Computed values

WC gives monoclinic ordered Si0.75Ge0.25O2 (space group C2) (shear strain of +1.12% between the [010] and [001] directions) an electron band mass of 0.61 mₑ.
DFT (LDA) predicts that trigonal ScAlB2N4 (space group P3m1) has an electron band mass of 1.23 mₑ.
LDA+SOC gives an atomically thin sheet of PdTe2 (remark: doubtful) an electron band mass of 0.43 mₑ.
PBE+D3(BJ) predicts that Sc2CO5 (space group Imm2) has an electron band mass of 1.80 mₑ.
PBE+D3 predicts that tetragonal KLaSn2O6 (space group I-42m) (-2.25% isotropic strain within the (001) plane) has an electron band mass of 0.33 mₑ.
mBJ predicts that rhombohedral MgZn3S3Se (space group R3m) (uniaxial [1-100] strain of +0.5%) has an electron band mass of 0.27 mₑ.
LAK gives orthorhombic SnGeSi2O8 (space group Immm) an electron band mass of 0.33 mₑ.
DFT-PBEsol predicts that defect chalcopyrite CdGa2Se4 (-1% isotropic strain within the (001) plane) has an electron band mass of 0.13 mₑ. Measurements on unstrained CdGa2Se4 (I-4) find an electron mass of 0.14 m_e (single crystal, 13 K, analysis of measured exciton spectra).
DFT-PBE predicts that rhombohedral LaYAl2O6 (space group R32) (+2% isotropic strain within the (0001) plane) has an electron band mass of 1.53 mₑ.
DFT-PBE predicts that Ga3AlN4 (space group Pm) (-3% biaxial strain in the (001) plane, other dimensions held) has an electron band mass of 0.23 mₑ.
DFT-PBEsol gives orthorhombic Ta2O5 (space group Pmmn) (uniaxial [001] strain of -1.5%) an electron band mass of 0.40 mₑ.
DFT-PBE predicts that orthorhombic ZnSnO2 (space group Imma) has an electron band mass of 0.31 mₑ.
DFT-PBEsol predicts that AlInGa2Zn2O8 (space group Pm) (-0.5% uniaxial strain along [100]) has an electron band mass of 0.22 mₑ.
DFT-PBEsol predicts that orthorhombic ordered Hf0.5Ti0.5O2 (space group Pmmn) (external pressure of 2 GPa) has an electron band mass of 0.90 mₑ.
DFT-PBE predicts that Hf4Ti2SiGeO16 (space group P-4m2) has an electron band mass of 1.71 mₑ.
DFT-PBE predicts that orthorhombic LiAuO (space group Fddd) has an electron band mass of 1.38 mₑ.
MS2 predicts that tetragonal Tl2CdSnTe4 (space group I-42m) (uniaxial [110] strain of +0.75%) (remark: doubtful) has an electron band mass of 0.19 mₑ.
DFT-r2SCAN predicts that tetragonal Sr2HfZrO6 (space group P4/m) has an electron band mass of 0.53 mₑ.
GFN1-xTB (tight binding) gives trigonal ordered MoS0.25Se1.75 (space group P3m1) (-1.6% isotropic strain within the (0001) plane) (remark: doubtful: it relaxed to a cell whose proportions differ from the given one's by over 8%) an electron band mass of 0.95 mₑ.
LAK predicts that an atomically thin sheet of AgInI2 (uniaxial strain εxx = +0.8%, x ∥ shortest lattice vector) (remark: doubtful: the k-points may have missed a band edge, or a crossing of bands) has an electron band mass of 0.55 mₑ.
DFT-PBEsol predicts that rhombohedral RbBe2BO3F2 (space group R32) (-3.6% isotropic strain within the (0001) plane) has an electron band mass of 0.54 mₑ.
DFT-PBEsol predicts that monoclinic In2GaAlS6 (space group Cm) has an electron band mass of 0.45 mₑ.
DFT-PBEsol gives trigonal Ca2NF (space group P-3m1) an electron band mass of 0.35 mₑ.
DFT (LDA) predicts that hexagonal Ca2H3PO6 (space group P-62m) (uniaxial [0001] strain of +3.6%) has an electron band mass of 0.48 mₑ.
GLLB-SC predicts that trigonal CaCd2P2 (space group P-3m1) (+2% isotropic strain within the (0001) plane) has an electron band mass of 0.21 mₑ.
DFT (LDA) predicts that orthorhombic BaGaAlTe4 (space group I222) has an electron band mass of 0.23 mₑ.
GFN1-xTB (tight binding) gives tetragonal AlB3N4 (space group P-4m2) (-3% isotropic strain within the (110) plane) (remark: doubtful) an electron band mass of 2.36 mₑ.
DFT-PBE predicts that orthorhombic In2GaAlAs4 (space group Pmm2) (-2.4% isotropic strain within the (100) plane) has an electron band mass of 0.05 mₑ.
PBE+D3(BJ) predicts that PbMg2I6 (space group R3m) has an electron band mass of 0.64 mₑ.
DFT-PBE gives tetragonal Sr2HfTiO6 (space group P4/mmm) (uniaxial [100] strain of -3%) an electron band mass of 0.59 mₑ.
vdW-DF-C09 predicts that orthorhombic Ge2N2O (space group Cmc21) (-1.5% uniaxial deformation along [001], cell otherwise fixed) has an electron band mass of 0.32 mₑ.
DFT-r2SCAN gives monoclinic ordered GeS0.75Se1.25 (space group C2) (+2% isotropic strain within the (001) plane) (remark: doubtful) an electron band mass of 1.01 mₑ.